Calculated properties

| Formula | Space group | Case | lab value | Theory | Calculated lowest direct bandgap [eV] |
|---|---|---|---|---|---|
| AlTe | No. 42 | - | - | rev-vdW-DF2 | 1.626 |
| AgAlS2 | No. 156 | biaxially strained by -1.5% in the (0001) plane | unstrained AgAlS2 (I-42d): band gap = 3.13 eV (single crystal, room-temperature gap) | PBEsol+D3(BJ) | 1.619 |
| ordered ZnS0.2Se0.8 | No. 160 | (11-20) in-plane biaxial strain of +2.4%, no out-of-plane cell relaxation | ZnS0.2Se0.8 (P63mc): band gap = 2.84 eV (nanostructure, UV-vis absorption edge) | PBEsol | 1.006 |
| Ga2AlN3 | No. 119 | biaxially strained by -2.25% in the (110) plane | Ga2AlN3 (alloy, P63mc): band gap = 4.09 eV (film, photoluminescence peak) | DD-RSH-CAM | 4.429 |
| Li3TaO4 | C2/m | - | Li3TaO4 (alloy, Fm-3m): smallest direct gap = 4.95 eV (diffuse reflectance) | HSE06 | 4.142 |
| Sr4Bi2O | I4mm | - | - | HSE06 | 1.642 |
| BaClBr | No. 129 | - | - | PBEsol | 4.706 |
| MgSbO2F | No. 11 | -2% uniaxial strain parallel to [001] | - | r2SCANh | 4.904 |